r2SCAN meta-GGA predicts that CdI2-type tin(IV) selenide has a lattice constant c of 6.513 Å. In experiments on it, c = 6.137 Å (CdI2 type (C6)).
r2SCAN meta-GGA gives tetragonal Eu₂ZnGe₂OS₆ in P-42₁m, No. 113 a lattice constant c of 6.143 Å. In experiments on it, a = 9.397, c = 6.159 Å (powder XRD).
HSE06 hybrid DFT gives tetragonal Ru₂Ge₃ a lattice constant c of 9.237 Å. Experiment gives Ru2Ge3 (P-4c2) a = 5.67, c = 9.184 Å (diffraction).
DFT (PBEsol) gives La3Si2 in P4/mbm a lattice constant c of 4.362 Å. Measurements on it find a = 7.87, c = 4.5 Å.
HSE06 hybrid DFT gives scheelite-type barium molybdate(VI) a lattice constant c of 12.808 Å. In the lab, BaMoO4 (I41/a) shows c = 12.77 Å (powder XRD).
DFT (PBE) gives scheelite-type calcium molybdenum oxide a lattice constant c of 11.583 Å. When it is measured, a = 5.23, c = 11.44 Å.
DFT (PBE) predicts that AlB2-type yttrium diboride in P6/mmm, No. 191 has a lattice constant c of 3.861 Å. Measurements on it find a = 3.298, c = 3.843 Å (hexagonal).
r2SCAN meta-GGA predicts that hexagonal BiTeCl (bismuth telluride chloride) in P6₃mc, No. 186 has a lattice constant c of 13.107 Å. Measurements on BiTeCl (P63mc) find c = 12.35 Å (single crystal, X-ray diffraction).
r2SCAN meta-GGA predicts that ilmenite cobalt metatitanate has a lattice constant c of 13.830 Å. When it is measured, a = 5.066, c = 13.918 Å (ilmenite type, 298 K, X-ray diffraction).
r2SCAN meta-GGA predicts that C14 HfAl₂ has a lattice constant c of 8.657 Å. In experiments on HfAl2 (P63/mmc), a = 5.241, c = 8.674 Å (powder X-ray diffraction).
r2SCAN meta-GGA gives tetragonal LaCoGe₃ in I4mm, No. 107 a lattice constant c of 9.850 Å. Measurements on it find a = 4.351, c = 9.872 Å (tetragonal BaNiSn3 type, 300 K, powder X-ray diffraction).
r2SCAN meta-GGA gives 211 MAX phase Ta₂AlC a lattice constant c of 13.921 Å. Experimentally, it has a = 3.07, c = 13.8 Å (MAX phase).